Li2TaNbO6 in C2, -1.5% biaxial strain in the (001) plane by DFT-PBE => energy relative to the unstrained cell 4.801 meV/atom, mean in-plane stress, positive in tension -3.727 GPa
monoclinic Ga2AlBN4 in Pm by optB88-vdW => hole mass (harmonic mean over directions) 0.584 m_e
orthorhombic ordered Ba0.5Sr0.5ZrO3 in Amm2 by DFT-PBEsol => volume 14 Å³/atom
α-gallium nitride by GFN1-xTB (tight binding) (remark: without LO-TO splitting) => highest zone-center phonon 461 cm-1 [measured: highest zone-centre phonon 692 cm⁻¹ (300 K, inelastic x-ray scattering)]
trigonal SnZrS4 in P3m1, keeping the TiSnS4 lattice by PBE+D3(BJ) => mean distance to the nearest neighbour 2.536 Å, mean distance from the Zr site to its 6 nearest neighbours 2.532 Å
Ag3Zn3Si2 in Pmm2 by DFT-r2SCAN => formation energy 0.2 eV/atom
monoclinic ordered Sn0.5Si0.5O2 in P21/c, -1.2% isotropic strain within the (001) plane by DFT-PBEsol => electron effective mass 0.30 m_e
rhombohedral B4PAs2Sb in R3m by GFN1-xTB (tight binding) => shear modulus (Hill average) 114.6 GPa, Young's modulus (Hill average) 273.9 GPa, elastic constant C11 319.2 GPa, elastic constant C12 71.19 GPa, elastic constant C13 57.83 GPa, elastic constant C33 336.5 GPa
hexagonal ordered Sn0.5Ge0.5 in P63mc by GFN1-xTB (tight binding) => volume 28 Å³/atom
orthorhombic Nb2TaZr2N5 in Imm2, +3% uniaxial strain parallel to [100] by DFT-r2SCAN (remark: doubtful) => energy relative to the unstrained cell 9.226 meV/atom
monoclinic ordered Sc0.75Al0.25N in Pm, +2% uniaxial strain parallel to [100] by DFT-PBE => volume 13 Å³/atom
orthorhombic Pd2Co3Ge2Si3 in Cmmm by DFT-PBEsol => longest distance from Ge to its first shell of neighbours 2.624 Å